First-principles data

According to RS-DDH, Ag<sub>2</sub>HgI<sub>4</sub> (silver tetraiodomercurate) (I-42m, No. 121) has a computed widest gap near the Fermi level of 2.795 eV and a computed gap between filled and empty levels of 2.795 eV. Experimentally, Ag2HgI4 (I-4) has a band gap of 2.45 eV (nanostructure, diffuse reflectance).

According to hybrid DFT (HSE06), In<sub>5</sub>AlAs<sub>3</sub>Sb<sub>3</sub> (Pm, No. 6) has a computed widest gap near the Fermi level of 0.338 eV and a computed gap between filled and empty levels of 0.338 eV.

According to LC-ωPBE, CaV<sub>2</sub>O<sub>5</sub> (P2<sub>1</sub>/m, No. 11) (remark: doubtful) has a computed widest gap near the Fermi level of 9.343 eV.

At the DFT (r2SCAN) level, Tl<sub>3</sub>TaS<sub>3</sub>Se (R3m, No. 160) shows a computed widest gap near the Fermi level of 2.578 eV and a computed gap between filled and empty levels of 2.578 eV.

According to hybrid DFT (HSE06), Se<sub>Ge</sub><sup>0</sup> in Cs<sub>2</sub>GeSe<sub>4</sub> (P-1, No. 2) (28-atom cell) has a computed widest gap near the Fermi level of 1.599 eV and a computed gap between filled and empty levels of 1.599 eV.

At the hybrid DFT (HSE06) level, Te<sub>Se</sub><sup>0</sup> in Ca<sub>4</sub>Te<sub>3</sub>Se (Pm-3m, No. 221) (32-atom cell) shows a computed widest gap near the Fermi level of 2.379 eV and a computed gap between filled and empty levels of 2.379 eV.

According to rVV10, Y<sub>In</sub> (site 1 of 2) in epsilon-indium monoselenide (P-6m2, No. 187) (25% Y) (remark: doubtful: the cells may differ in a second way, such as a distortion that only some of them made, so their differences needn't come from the stated change) has a computed widest gap near the Fermi level of 0.417 eV and a computed gap between filled and empty levels of 0.417 eV. In the lab, undoped InSe (P-6m2) shows a band gap of 1.31 eV (4 K, near-band-edge photoluminescence peak).

At the hybrid DFT (HSE06) level, CaCoS2O8 (C2/m) shows a computed widest gap near the Fermi level of 4.940 eV, a computed gap between filled and empty levels of 4.940 eV and a largest spin moment on one atom of 2.705 μB.